DFT results

We ran PBEsol on MnNa5O5 (space group C2/c) (ISPIN = 1) and found that its lattice constant a is 6.088 Å, its lattice constant b is 10.04 Å, its lattice constant c is 9.692 Å, its density is 2.937 g/cm³ and its mean distance to the nearest neighbour is 1.995 Å.
When NaYIr5Ag5 (space group Cmm2) (at 6 GPa) is calculated with PBE+rVV10L, the density of states within about 0.4 eV of the Fermi level is 0.620 states/eV per atom.
When MnPS4 (space group C2/m) is calculated with HSE06, the largest spin moment on one atom is 3.841 μB.
We ran SevenNet-0 (machine-learned potential) on CuSbOS (space group R3m) (under 4 GPa pressure) and found that its volume is 16.7 Å³/atom.
We ran PBE on CdHgAsCl (space group P3m1) and found that its density of states within about 0.2 eV of the Fermi level is 0.162 states/eV per atom and its mean Fermi velocity is 2.971 10⁵ m/s.
When B3 ZnO is calculated with WC, the volume is 11.8 Å³/atom. When ZnO (P63mc) is measured, the volume is 11.90 Å³/atom (298 K, diffraction).
We ran TPSS on ZrHf3S8 (space group P-4m2) and found that its hole mass (harmonic mean over directions) is 0.400 m_e.
We ran PBE on NbLi2AsO6 (space group R-3) and found that its density is 4.671 g/cm³, its mean distance to the nearest neighbour is 1.899 Å, its lattice constant a is 5.098 Å, its lattice constant c is 13.16 Å and its mean distance from the As site to its 6 nearest neighbours is 1.858 Å.
We ran TASK on In2GaP3 (space group I-4m2) (-1% biaxial strain in the (110) plane) and found that its hole mass (harmonic mean over directions) is 0.237 m_e.
When MoZrS4 (space group P2/m) (under 2 GPa pressure) is calculated with rev-vdW-DF2, the lattice constant a is 5.633 Å, the lattice constant b is 3.373 Å, the lattice constant c is 5.865 Å, the density is 4.700 g/cm³, the mean distance to the nearest neighbour is 2.457 Å and the shortest distance from Mo to its first shell of neighbours is 2.442 Å.
When TiSiC2 (space group P3m1) (in the ZrSiC2 lattice) is calculated with PBE, the static permittivity is 21.1.
When Zr2CaBaO6 (space group Amm2) is calculated with PBEsol, the volume is 14.3 Å³/atom.